DFT results

When Pt4NiAl5 in Cmmm, no. 65 is calculated with r2SCAN, the volume is 13.9 Å³ per atom.

When the Sn(Al) defect in YPd5Al2 in Fmmm, no. 69 (1-in-8 replacement) is calculated with PBEsol, the mean density of states in a window of roughly ±0.4 eV centred on EF is 0.262 states/eV per atom.

We ran PBEsol on ZrTaIr2 in P4/mmm, no. 123 and found that its volume is 16.5 Å³ per atom.

We ran PET-OMat-S (machine-learned potential) on Ag5SnSe6 in C2/m, no. 12 and found that its volume is 22.3 Å³ per atom.

We ran r2SCAN+D3(BJ) on Ta2Ge (101) in I4/mcm, no. 140 (thickness t = 8.0 Å) and found that its mean density of states in a window of roughly ±0.2 eV centred on EF is 0.689 states/eV per atom.

We ran HSE06 on the Ge(Mg) defect in MgTa2O6 in P42/mnm, no. 136 (1-in-4 replacement) and found that its calculated width of the largest electronic gap close to EF is 2.063 eV and its calculated energy gap between occupied and unoccupied states is 2.063 eV. Experiment gives MgTa2O6 (P42/mnm) an optical gap of 4.28 eV (at an unstated temperature, from the absorption edge in transmission, on a single crystal).

We ran r2SCAN on Pt2PdTe6 (11-20) in P-31m, no. 162 (thickness t = 10.5 Å) and found that its mean density of states in a window of roughly ±0.2 eV centred on EF is 0.458 states/eV per atom.

We ran PBEsol+D3 on the Vac(Sr)[0] defect in BaSrPBr in R3m, no. 160 (supercell size: 28 atoms, reference: pure elements) (remark: doubtful: it includes the strain energy of another functional's geometry) and found that its formation energy E_f is 5.26 eV.